Calculated properties

1. MgGeO3 in P2_1/m, ε_biax = +2.4% in the (001) plane: LDA calculated E_g 3.05 eV [lab value: unstrained MgGeO3 (Pbca): optical gap 5.68 eV (polycrystal, 295 K, diffuse reflectance)]
2. K2Na2SiCN4 in Cm: HSE (remark: doubtful) m_h* (harmonic average over directions) 3.592 mₑ
3. ordered Al0.2Ga0.8P0.2As0.8 in R3m, at 2 GPa: DD-RSH-CAM calculated smallest valence-to-conduction band gap at the same k-point 1.899 eV
4. Hf2Mo in Cmcm, -1% [010] uniaxial strain: GGA-PBEsol density of states N(E) averaged over approximately E_F ± 0.2 eV 1.138 states/eV per atom, elastic strain energy 0.698 meV atom⁻¹, uniaxial stress (+ tensile, − compressive) -1.255 GPa
5. TiRh2In in Fm-3m: PBEsol+D3(BJ)-ATM lowest zone-center optical phonon frequency (negative if imaginary) 152.8 cm⁻¹
6. MgPSe2Br in C2/m: r²SCAN (remark: without LO-TO splitting) top zone-centre optical mode 384 cm⁻¹
7. Fe3Al2Sn in P-3m1: LDA heat of formation -0.27 eV per atom
8. CoSi in Pnma, +2.4% biaxial strain in (001), no Poisson relaxation: GGA-PBEsol density of states N(E) averaged over approximately E_F ± 0.2 eV 0.701 states/eV per atom, elastic strain energy 18.70 meV atom⁻¹, mean in-plane stress σ_∥ (positive = tensile) 10.33 GPa
9. HfSi in Fm-3m: r²SCAN λ_ep 0.212, average distance an electron travels between collisions at room temperature 11.46 nm
10. Si7C in Pm, on the lattice of Ge7C: MACE-MPA-0 (machine-learned potential) lowest zone-center optical phonon frequency (negative if imaginary) 129.5 cm⁻¹
11. CoRuAu2 in I-4m2: SevenNet-0 (machine-learned potential) (remark: doubtful: it relaxed to a cell whose proportions differ from the given one's by over 8%) cell volume per atom 15.4 Å³/atom
12. KAuF6 in R-3m: optPBE-vdW lowest zone-center optical phonon frequency (negative if imaginary) -54.55 cm⁻¹
13. Cs2SrMg2S4 in C2/m, ε_biax = +0.8% in the (001) plane: GGA-PBEsol lowest zone-center optical phonon frequency (negative if imaginary) 38.10 cm⁻¹
14. PdAuZn in I4mm: MS-PBEl heat of formation -0.35 eV per atom
15. ordered Mg0.4Hg0.2Zn0.4Te in R3m: GGA-PBEsol average electron effective mass 0.08 mₑ
16. ScTiS in P4/nmm: r²SCAN crystallographic density D_x 3.811 g/cc, mean nearest-neighbour distance 2.529 Å, unit-cell parameter a 3.605 Å, cell length c 8.376 Å, average distance from the Ti site to the atoms in its nearest-neighbour shell 2.500 Å